GeSe2 (I-42d), (110) surface, 6.4 Å film
functional: PBE
nearest-neighbor distance averaged over all atoms: 2.318 Å
film thickness t from the outermost nuclear positions: 6.789 Å
minimum atomic pair distance r_min: 2.218 Å

Pb2Si (Imm2), (010) surface, 6.9 Å film
functional: PBE
remark: doubtful: the cells may differ in a second way, such as a distortion that only some of them made, so their differences needn't come from the stated change
D(E) averaged from about 0.2 eV below to about 0.2 eV above E_F: 0.390 states/eV per atom

orthorhombic NiGe (Pnma)
functional: LDA
volume: 12.7 Å³/atom
experiment: volume = 13.40 Å³/atom (diffraction)

Se3TeW2 (C2/m), freestanding sheet, 1L
functional: PBE+D3(BJ)
remark: doubtful
CBM depth below vacuum: 3.26 eV

Ba2BiCl2O4Sb (Amm2)
functional: PBEsol
computed E_gap: 2.95 eV

F4NaY, (11-20) surface slab, t_film ≈ 8 Å, surface ∥ parent {110}_cubic
functional: HSEsol
CBM depth below vacuum: 1.07 eV

fluorite-type Al2Cu (Fm-3m), (110) surface, 8.2 Å film
functional: r²SCAN
work function: 4.55 eV

Bi2Ga2InSb (P3m1), neutral Sb vacancy, 24 atoms/cell
functional: LDA
D(E) averaged from about 0.4 eV below to about 0.4 eV above E_F: 0.266 states/eV per atom

Al4Cu5Ir (C2/m)
functional: PBEsol
volume: 13.6 Å³/atom

alpha-cristobalite O2Si, (001) surface, slab thickness = 7.1 Å
functional: r²SCAN
nearest-neighbor distance averaged over all atoms: 1.575 Å
film thickness t from the outermost nuclear positions: 5.975 Å
minimum atomic pair distance r_min: 1.514 Å

BaCd2P2 (P-3m1), (10-11) surface, 3.4 Å film
functional: PBE+D4
VBM depth below vacuum: 3.79 eV

Hg2K (Imma), (100) surface, slab thickness = 5.1 Å
functional: r²SCAN
remark: doubtful
D(E) averaged from about 0.2 eV below to about 0.2 eV above E_F: 0.420 states/eV per atom

CeCo2Si2 (I4/mmm)
functional: PBE
remark: doubtful: it includes the strain energy of another functional's geometry
formation energy from the elements: -0.75 eV/atom

TaV4Mo (F-43m), neutral V-on-Ta antisite, 24-atom cell
functional: PBEsol
D(E) averaged from about 0.4 eV below to about 0.4 eV above E_F: 0.702 states/eV per atom

HfS2Se2Sn (Pm), freestanding sheet, 1L
functional: HSE03
remark: doubtful
work function: 6.14 eV

Bi2Pb2Te5 (P-3m1), In dopant on a Pb site, 1/8 substitution
functional: r2SCAN+rVV10
a: 4.455 Å
c: 18.28 Å
mean dopant-site bond length (CN = 3): 2.879 Å
volumetric strain based on volume per atom: -0.846 %

AgCuAl (P3m1), (11-20) surface, 5.6 Å film
functional: RPBE
D(E) averaged from about 0.2 eV below to about 0.2 eV above E_F: 0.382 states/eV per atom

Al2Ba3Si2 (Immm)
functional: PBE
computed E_gap: 0.00 eV

MnSb2Si (P3m1)
functional: LDA
D(E) averaged from about 0.2 eV below to about 0.2 eV above E_F: 0.453 states/eV per atom
⟨v_F⟩: 4.373 10⁵ m/s
spin polarization P close to the Fermi level: -30.36 %
largest atomic spin magnetic moment: 3.986 μ_B

Ga2SSe (Cm), freestanding sheet, 2 layers thick
functional: PBE+D3(BJ)
cleavage energy: 0.30 J/m²

Pb3C2Ge (P3m1)
functional: PBEsol
D(E) averaged from about 0.2 eV below to about 0.2 eV above E_F: 0.226 states/eV per atom

Cs3H4Rb (Pm-3m)
functional: SCAN
hole conductivity effective mass (directional harmonic mean): 0.664 mₑ

Al8Cu2PtRu (C222), neutral Al vacancy (next to 11 Al, 2 Cu, 1 Pt and 1 Ru), 36-atom supercell, elemental reference states
functional: PBEsol
formation enthalpy: 1.71 eV

ZrSn2GeSi2N8 (Pm)
functional: LDA
remark: doubtful: the cell and its end members may not have kept one structure
ΔE_mix vs. Pm Sn3GeSi2N8 and Pm Zr3GeSi2N8: -4.857 meV per atom

Ti2CSn MAX phase (P63/mmc), under +1.6% of biaxial strain in the (0001) plane (on the ordered crystal's own axes)
functional: PBEsol
a: 3.190 Å
c: 13.52 Å
experiment: unstrained Ti2CSn (P63/mmc): a = 3.163, c = 13.675 Å

Al4Ga2Se3Te3, freestanding sheet
functional: HSEsol
remark: doubtful
CBM depth below vacuum: 3.46 eV

MgO2Zn (Cm), (010) surface, slab thickness = 4.9 Å
functional: LDA
VBM depth below vacuum: 5.85 eV

PbS2Sn (Pmm2)
functional: LDA
volume: 24.2 Å³/atom

CoTe2 (P-3m1), freestanding sheet, 1L
functional: PET-OMat-S (machine-learned potential)
remark: doubtful: it includes the strain energy of another functional's geometry
formation energy from the elements: -0.16 eV/atom

N6NbTa5 (P-62m), (10-10) surface, slab thickness = 4.5 Å
functional: PBEsol
nearest-neighbor distance averaged over all atoms: 2.003 Å
film thickness t from the outermost nuclear positions: 3.429 Å
minimum atomic pair distance r_min: 1.989 Å

CTi (P6_3/mmc), (10-10) surface, slab thickness = 9.3 Å
functional: vdW-DF-cx
work function: 3.46 eV
experiment: CTi (Fm-3m): work function = 3.35 eV (effective Richardson value, thermionic emission)

O4TiZr (P2_12_12)
functional: PBEsol
computed E_gap: 2.60 eV
experiment: O4TiZr (alloy, Pbcn): band gap = 3.65 eV (diffuse reflectance at room temperature)